Co<sub>3</sub>FeGe(11-20) slab (R-3m) by r2SCAN → vacuum work function 4.80 eV
Ir<sub>4</sub>Rh(231) slab (I4/m) by r2SCAN → vacuum work function 5.16 eV
Ti5N4 (P-3m1), (10-13) surface by r2SCAN → vacuum work function 3.24 eV
Ga<sub>3</sub>IrSr(111) slab (Cmcm) by r2SCAN → vacuum work function 2.69 eV
AuGeTe(010) slab (Pmn2<sub>1</sub>) by r2SCAN+D4 → vacuum work function 4.72 eV
hcp Ru (P63/mmc), (0001) surface by r2SCAN → vacuum work function 5.01 eV [experiment: work function = 5.4 eV ((0001) face)]
Cu<sub>4</sub>Ge<sub>4</sub>Sr<sub>3</sub>(121) slab (Immm) by r2SCAN → vacuum work function 3.31 eV
NV<sub>8</sub>(111) slab (C2/m) by r2SCAN → vacuum work function 3.96 eV
Co<sub>4</sub>Fe<sub>5</sub>(301) slab (I4/mmm) by r2SCAN → vacuum work function 4.88 eV
Ta5W (C2/m), (100) surface by r2SCAN+rVV10 → vacuum work function 3.96 eV
L12 YPd3 (Pm-3m), (110) surface by r2SCAN → vacuum work function 4.02 eV
AgSe<sub>2</sub>Sn(11-20) slab (R-3m) by RPBE → vacuum work function 4.69 eV